{"compound": "rhombohedral Li2IrWO6", "space_group": "R-3", "method": "PET-OMat-S (machine-learned potential)", "C44 [GPa]": 115.7}
{"compound": "Zn4SeTe3", "space_group": "R3m", "method": "PET-OMAD-S (machine-learned potential)", "C44 [GPa]": 20.70, "Poisson's ratio from the Hill-averaged bulk and shear moduli": 0.297, "longitudinal acoustic velocity (polycrystalline average) [km s⁻¹]": 3.837, "transverse acoustic velocity v_T in polycrystalline form [km s⁻¹]": 2.062, "Debye characteristic temperature from elastic data [K]": 229.7}
{"compound": "hexagonal CaMnCo10", "space_group": "P6/mmm", "method": "PET-OMat-S (machine-learned potential)", "C44 [GPa]": 48.54, "Poisson's ratio from the Hill-averaged bulk and shear moduli": 0.325, "longitudinal acoustic velocity (polycrystalline average) [km s⁻¹]": 5.308, "transverse acoustic velocity v_T in polycrystalline form [km s⁻¹]": 2.703, "Debye characteristic temperature from elastic data [K]": 381.9}
{"compound": "rhombohedral Ta4Mo2RuCo", "space_group": "R-3m", "method": "MACE-MPA-0 (machine-learned potential)", "C44 [GPa]": 118.8, "Poisson's ratio from the Hill-averaged bulk and shear moduli": 0.317, "longitudinal acoustic velocity (polycrystalline average) [km s⁻¹]": 5.522, "transverse acoustic velocity v_T in polycrystalline form [km s⁻¹]": 2.860, "Debye characteristic temperature from elastic data [K]": 378.7}
{"compound": "BaSrZr2O6", "space_group": "Pmm2", "method": "rigid-ion Morse (force field)", "remark": "doubtful", "C44 [GPa]": 75.58, "Poisson's ratio from the Hill-averaged bulk and shear moduli": 0.263, "longitudinal acoustic velocity (polycrystalline average) [km s⁻¹]": 7.429, "transverse acoustic velocity v_T in polycrystalline form [km s⁻¹]": 4.212, "Debye characteristic temperature from elastic data [K]": 570.7}
{"compound": "rhombohedral NaBiTe2", "space_group": "R-3m", "method": "SevenNet-0 (machine-learned potential)", "C44 [GPa]": 13.86, "Poisson's ratio from the Hill-averaged bulk and shear moduli": 0.289, "longitudinal acoustic velocity (polycrystalline average) [km s⁻¹]": 2.703, "transverse acoustic velocity v_T in polycrystalline form [km s⁻¹]": 1.473, "Debye characteristic temperature from elastic data [K]": 151.8}
{"compound": "trigonal AuAg2Cd", "space_group": "P3m1", "method": "PET-OMat-S (machine-learned potential)", "C44 [GPa]": 25.85, "Poisson's ratio from the Hill-averaged bulk and shear moduli": 0.385, "longitudinal acoustic velocity (polycrystalline average) [km s⁻¹]": 3.141, "transverse acoustic velocity v_T in polycrystalline form [km s⁻¹]": 1.357, "Debye characteristic temperature from elastic data [K]": 172.0}
{"compound": "Ca3Ag3P2Bi", "space_group": "P-6", "method": "PET-OMat-S (machine-learned potential)", "C44 [GPa]": 31.63, "Poisson's ratio from the Hill-averaged bulk and shear moduli": 0.268, "longitudinal acoustic velocity (polycrystalline average) [km s⁻¹]": 4.031, "transverse acoustic velocity v_T in polycrystalline form [km s⁻¹]": 2.270, "Debye characteristic temperature from elastic data [K]": 266.3}
{"compound": "hexagonal Lu4P2O3", "space_group": "P-6m2", "method": "SevenNet-0+D3(BJ) (machine-learned potential)", "C44 [GPa]": 11.57}
{"compound": "gray elemental selenium", "observed": "C44 18.3 GPa (at room temperature, on a single crystal), Poisson's ratio 0.27", "method": "SevenNet-l3i5 (machine-learned potential)", "remark": "doubtful: it relaxed to a cell whose proportions differ from the given one's by over 8%", "C44 [GPa]": 1.60, "Poisson's ratio from the Hill-averaged bulk and shear moduli": 0.294}
{"compound": "Mn3Co3Ni4", "space_group": "P4mm", "method": "MEAM (force field)", "C44 [GPa]": 83.17}
{"compound": "YAg2AlH8", "space_group": "I-4", "method": "PET-MAD-S 1.6 (machine-learned potential)", "C44 [GPa]": 6.28, "Poisson's ratio from the Hill-averaged bulk and shear moduli": 0.402, "longitudinal acoustic velocity (polycrystalline average) [km s⁻¹]": 3.825, "transverse acoustic velocity v_T in polycrystalline form [km s⁻¹]": 1.548, "Debye characteristic temperature from elastic data [K]": 239.0}